DFT results

PET-OMAD-S (machine-learned potential) gives RhIrO4 in Cmmm (at 8 GPa) a minimum optical phonon frequency ω_min at the Γ point (imaginary modes negative) of 104.3 cm-1.
DFT-PBE predicts that ScInGaN₃ in P3̄m1, trigonal has a mass per unit volume of 6.570 g/cm^3, a mean NN distance of 2.235 Å, an a of 3.194 Å, a lattice parameter c of 15.54 Å and an average distance from the Ga site to its 6 nearest neighbors of 2.193 Å.
PBE+D3(BJ) gives NiCdO₄ in Amm2, orthorhombic a net spin moment of 0.05 Bohr magnetons per atom.
DFT (LDA) gives NbSnMo2S8 in P-6m2 (remark: doubtful: it includes the strain energy of another functional's geometry) a formation energy from the elements of -0.80 eV per atom.
In the lab, Na3Sb (P63/mmc) at ambient pressure shows a volume of 29.48 Å³/atom (diffraction). DFT (LDA) gives Na3Sb in Pmm2 (at 2 GPa) a volume per atom of 24.6 Å^3/atom.
DFT-PBEsol predicts that Ti5NbN6 in P-3m1 (+1.5% uniaxial strain along [1-100]) has a density of states within about 0.4 eV of the Fermi energy of 0.431 states/eV per atom, an E_strained − E_unstrained of 2.763 meV per atom and a tension-positive uniaxial stress of 6.159 GPa.
DFT-r2SCAN predicts that MgLiSn in F4̄3m, cubic has a volume per atom of 21.8 Å^3/atom.
DFT-r2SCAN predicts that CsCl-type CsBr in Pm3̄m, cubic (pressure: 6 GPa) has a volume per atom of 32.5 Å^3/atom.
PBE+D3(BJ) predicts that NbWSe₄ in C2/m, monoclinic (under biaxial strain of -1% in the (100) plane) has a volume per atom of 20.1 Å^3/atom.
DFT-PBE predicts that SnZnTe₂ in R3̄m, rhombohedral (pressure: 3 GPa) has a density of states within about 0.2 eV of the Fermi energy of 0.321 states/eV per atom and a mean Fermi velocity ⟨vF⟩ of 8.413 10⁵ m/s.
PET-OMat-S (machine-learned potential) predicts that Ga2Al2AsN3 in Fmm2 has a volume per atom of 13.7 Å^3/atom.
DFT (LDA) gives a sheet of HfSSe a theoretical direct band gap of 1.434 eV.